Computed values

HSE06 gives the (001) surface of rutile GeO2 in P42/mnm (7.2 Å film) a calculated E<sub>g</sub> of 2.30 eV. Measurements on bulk GeO2 (rutile, P42/mnm) find a band gap of 4.68 eV. r2SCAN gives CdNiSe<sub>2</sub> (11-20) in R3m (slab thickness = 6.1 Å) (remark: doubtful) a vacuum work function of 5.39 eV. PBE predicts that tetragonal WO<sub>3</sub> in P4/nmm has a Voigt–Reuss–Hill shear modulus of 86.82 GPa, an aggregate Young's modulus Y (VRH) of 216.0 GPa, an elastic stiffness constant C<sub>11</sub> of 326.2 GPa, an elastic stiffness constant C<sub>12</sub> of 180.8 GPa, an elastic stiffness constant C<sub>13</sub> of 78.13 GPa and an elastic stiffness constant C<sub>44</sub> of 54.64 GPa. PET-OMAD-S (machine-learned potential) predicts that the (010) surface of WMo in Cmme (8.9 Å film) has a surface energy of 3.23 J/m^2. r2SCAN gives zincblende AlN (110) (slab thickness = 7.7 Å) an electron affinity χ of 2.79 eV. As measured, AlN (phase not stated) has an electron affinity of 1.9 eV (clean surface, approximate). PBE+D3 gives vacancy-ordered double perovskite Cs<sub>2</sub>SnBr<sub>6</sub> (111) in Fm-3m (slab thickness = 12.5 Å) an ionisation energy of 6.21 eV. PBEsol predicts that a neutral S-site vacancy in Hf<sub>2</sub>N<sub>2</sub>S in Immm (25-atom supercell, referenced to the pure elements) has an E<sub>f</sub> of 4.35 eV. PBE+D3(BJ) gives neutral Se on the Ti site in TiSnSe<sub>4</sub> in P3m1 (simulation box of 24 atoms) an average displacement of first-nearest-neighbor atoms away from the defect site of 0.050 Å and a largest displacement of a host atom of 0.124 Å. rVV10 gives a 2D form of CoC<sub>2</sub>N<sub>2</sub>S<sub>2</sub> in C2/m (1 layer thick) a net magnetization of 0.14 μ_B/atom. BLYP predicts that TiSi in Cmmm (remark: doubtful: it includes the strain energy of another functional's geometry) has an E<sub>f</sub> of -0.27 eV/atom. Experiment gives TiSi (Pnma) a formation enthalpy of -159 kJ/mol. WC gives a neutral Zn-site vacancy (site 1 of 3) in ordered Mg<sub>0.5</sub>Zn<sub>0.5</sub>Se in P3m1 (simulation box of 36 atoms) (remark: doubtful: the moment doesn't fit the electron count, so bands are partly filled on this k-mesh) a total spin moment m<sub>s</sub> of the cell of 0.586 μ_B and a largest local magnetic moment (spin contribution) of 0.052 μ_B. SevenNet-0 (machine-learned potential) gives rock-salt SnS in Fm-3m a Voigt–Reuss–Hill shear modulus of 18.54 GPa, an aggregate Young's modulus Y (VRH) of 49.78 GPa, an elastic stiffness constant C<sub>11</sub> of 111.1 GPa, an elastic stiffness constant C<sub>12</sub> of 23.43 GPa, an elastic stiffness constant C<sub>44</sub> of 9.50 GPa and a Poisson's ratio (Voigt–Reuss–Hill average) of 0.343. When SnS (Pnma) is measured, the shear modulus is 23.11 GPa (polycrystal, 97% dense, ultrasonic speeds), the Young's modulus is 39.6 GPa (ultrasonic pulse echo) and the Poisson's ratio is 0.37 (ultrasonic pulse echo). PBE predicts that WGeSi (110) in I4mm (slab thickness = 9.3 Å) has a vacuum work function of 4.37 eV. PBEsol predicts that beta-Sn<sub>3</sub>N<sub>4</sub> has a Voigt–Reuss–Hill shear modulus of 32.12 GPa, an aggregate Young's modulus Y (VRH) of 88.04 GPa, an elastic stiffness constant C<sub>11</sub> of 142.8 GPa, an elastic stiffness constant C<sub>12</sub> of 106.2 GPa, an elastic stiffness constant C<sub>13</sub> of 69.82 GPa and an elastic stiffness constant C<sub>33</sub> of 256.6 GPa. Measurements on Sn3N4 (γ, spinel, Fd-3m) find a shear modulus of 64 GPa (nanoindentation). r2SCAN predicts that Ti<sub>2</sub>Fe<sub>4</sub>SnC in P4/mmm has a N(E) within ~0.4 eV of E<sub>F</sub> of 0.279 states/eV per atom. PBE+D3 gives ordered Ga<sub>0.5</sub>In<sub>0.5</sub>LuO<sub>3</sub> in R3 a volume of 12.7 Å³/atom. LDA (VWN) gives a sheet of 3R-NbS2 in R3m (4 layers) a N(E) within ~0.2 eV of E<sub>F</sub> of 0.929 states/eV per atom. PET-OMAD-S (machine-learned potential) gives Ga3Al2As3P2 in Cm a bulk elastic modulus of 71 GPa. PBE predicts that Zr<sub>3</sub>CN<sub>2</sub> in Immm has a lattice parameter a of 3.282 Å, a unit-cell edge length b of 4.630 Å, a cell length c of 9.860 Å, a mass per unit volume of 6.953 g/cm^3, an avg. NN distance r<sub>NN</sub> of 2.310 Å and a shortest interatomic distance d<sub>min</sub> of 2.305 Å. LAK gives SnSi3Ge4 in P3m1 a N(E) within ~0.4 eV of E<sub>F</sub> of 0.052 states/eV per atom. r2SCAN predicts that TiSiO<sub>4</sub> (100) in Pmn2<sub>1</sub> (slab thickness = 8.5 Å) has an electron affinity χ of 4.01 eV. PET-OMat-S+D3(BJ) (machine-learned potential) predicts that ordered AlSb<sub>0.25</sub>As<sub>0.5</sub>P<sub>0.25</sub> in P-42m has a Voigt–Reuss–Hill shear modulus of 36.30 GPa, an aggregate Young's modulus Y (VRH) of 93.05 GPa, an ω<sub>max</sub>(Γ) of the simulation cell of 390.8 cm^-1 and an Al<sub>4</sub>As<sub>3</sub>P–Al<sub>4</sub>Sb<sub>3</sub>P mixing energy (P-43m endmembers as reference) of 20.73 meV atom⁻¹. PBEsol gives Cr<sub>3</sub>Se<sub>4</sub> (001) in C2/m (slab thickness = 16.8 Å) a vacuum work function of 4.85 eV. PBE gives MnFe in Pm-3m a spin polarization ratio near the Fermi energy of 51.57 % and a largest local magnetic moment (spin contribution) of 1.559 μ_B. PBEsol gives a (001) film of Fe (about 7 Å thick, with Co for the outermost Fe) a net magnetization of 2.27 μ_B/atom. PBE gives Si<sub>4</sub>GeC<sub>3</sub> in P-43m a SiC–SiGe mixing energy (F-43m endmembers as reference) of 403.0 meV atom⁻¹. PBE+D3(BJ) predicts that a 2D form of ordered Sb<sub>2</sub>Se<sub>1.5</sub>Te<sub>1.5</sub> in Pm (3 monolayers) has a calculated minimum direct band gap of 0.235 eV. PET-OMat-S (machine-learned potential) predicts that a (100) slab of MoNb₃CN₂ in I4mm, tetragonal (film thickness 8.7 Å) has a surface energy of 1.26 J/m^2. PBE+U gives perovskite KNiF<sub>3</sub> (remark: not the ground state) a largest local magnetic moment (spin contribution) of 1.795 μ_B. Experimentally, it has an ordered moment of 1.9 μB (perovskite, for Ni, neutron diffraction). PBE gives LaNiBN in P4/nmm an E<sub>f</sub> of -0.94 eV/atom. r²SCAN+D3(BJ) predicts that Sc<sub>2</sub>AlN<sub>3</sub> in C2/m has a calculated E<sub>g</sub> of 0.92 eV. PBEsol gives Ga3Al2As5 in R3m an E<sub>f</sub> of -0.36 eV/atom.